Calculations on CaRuSn (P4/nmm) with r²SCAN yield a heat of formation of -0.45 eV atom⁻¹.

With revTPSS, we obtain for Al4NPAs2 (Pmm2) a density of states within about 0.4 eV of the Fermi energy of 0.046 states/eV per atom.

Calculations on HfZrN2O (I4mm) with PBEsol0 yield a calculated E_gap of 3.48 eV.

Calculations on neutral magnesium on the barium site (Mg(Ba)) in Ba2MgGa4Al3 (P-4m2) (30-atom supercell, elemental reference states) with optB88-vdW (remark: doubtful: it includes the strain energy of another functional's geometry) yield an E_form of 2.60 eV.

With PBEsol, we obtain for Cr substituting for Ti (7-fold site) in Ti5Se4 (I4/m) (1 in 15) a substitutional energy of 1.59 eV.

With r²SCAN, we obtain for the (11-20) surface of YNi4GaAl2 (R-3m) (10.0 Å film) a density of states within about 0.2 eV of the Fermi energy of 0.541 states/eV per atom.

Calculations on a slab cut parallel to the (11-20) plane of Rb4BeP2 (around 9 Å in thickness, indices relative to the ordered structure's axes, outermost Be exchanged for Cd) with HSE06 yield a calculated E_gap of 0.83 eV.

With PET-OMat-S (machine-learned potential), we obtain for TaIr (P4/mmm) a V/N of 16.1 A^3/atom. As measured, TaIr (Pmma) has a volume of 15.47 Å³/atom (diffraction).

Calculations on the (1 0 1) face of BaMg2Bi2 (I4/mmm) (17.6-Å-thick slab) with PBEsol yield an electron affinity χ of 3.91 eV.

With TASK, we obtain for the (010) surface of GaAlN2 (Pna21) (15.7 Å film) a calculated E_gap of 4.03 eV.

Calculations on ordered Bi2Se0.5Te2.5 (C2/m) with r²SCAN yield a calculated E_gap of 0.00 eV.

Calculations on Re2WNi12 (I4/m) with PBEsol yield a density of states within about 0.4 eV of the Fermi energy of 0.930 states/eV per atom, a Hill-averaged shear modulus G_H of 123.1 GPa, a Young's modulus (Voigt–Reuss–Hill average) of 320.9 GPa, a stiffness matrix element C11 of 398.9 GPa, a stiffness matrix element C12 of 192.3 GPa and a stiffness matrix element C13 of 223.9 GPa.

With mBEEF, we obtain for the (111) surface of Cs2BiF6 (Fm-3m) (10.7 Å film) a density of states within about 0.2 eV of the Fermi energy of 0.549 states/eV per atom.

With PET-MAD-S 1.6 (machine-learned potential), we obtain for a selenium-on-tellurium substitution (Se(Te)) (next to 3 Hf) in a sheet of ordered Hf0.75Ti0.25Te2 (1 out of 24) a substitutional energy of -0.82 eV.

Calculations on a hafnium-on-titanium substitution (Hf(Ti)) in L12 TiRh3 (1 out of 8) with N12 (remark: doubtful: it includes the strain energy of another functional's geometry) yield a substitutional energy of -0.46 eV.

With r2SCAN+rVV10, we obtain for neutral tin on the germanium site (Sn(Ge)) (site 8 of 9) in ordered Sn0.4375Ge0.5625 (P1) (supercell of 32 atoms, under tin-rich conditions) (remark: doubtful: it includes the strain energy of another functional's geometry) an E_form of -0.05 eV.

Calculations on W4Ta3Mo9 (Pm-3m) with PET-OMat-S (machine-learned potential) yield a compression modulus of 254 GPa.

With r²SCAN, we obtain for Ga substituting for Al (5-fold site) in La2Ag2Al3 (C2/m) (1 in 12) a lattice parameter a of 10.98 Å, a length of lattice vector b of 4.611 Å, a lattice parameter c of 6.855 Å, a mean dopant–neighbour distance over the 5 closest atoms of 2.732 Å and a lattice volume change on a per-atom basis of -0.113 %.

Calculations on the (0 1 0) face of Ba3In4Ge2 (C2/m) (4.8-Å-thick slab) with PET-OMat-S (machine-learned potential) yield a surface energy γ of 0.49 J/m^2.

With HSE06, we obtain for Zr3Al2 (P4_2/mnm) a density of states within about 0.4 eV of the Fermi energy of 0.754 states/eV per atom.

Calculations on the (001) surface of Ti2MoC3 (Pnma) (9.1 Å film) with LDA yield a work function of 4.46 eV.

With GW (G0W0@HSE06), we obtain for NaAl2TaO6 (R-3) a calculated E_gap of 7.22 eV.

With r²SCAN, we obtain for a gold-on-nickel substitution (Au(Ni)) in Co2Pt3Ni (P4/mmm) (doped with 12.5% gold) a density of states within about 0.4 eV of the Fermi energy of 0.898 states/eV per atom, a spin polarization near E_F of -60.81 %, a net μ_spin per cell of 47.87 Bohr magnetons and a max. atomic spin moment m_s of 2.145 Bohr magnetons.

Calculations on a neutral Se vacancy (site 4 of 6) in BaB2SiSe6 (P1) (30-atom cell) with PBEsol yield a calculated maximum bandgap in the neighbourhood of the Fermi energy of 1.785 eV and a calculated energy gap between occupied and unoccupied states of 1.785 eV.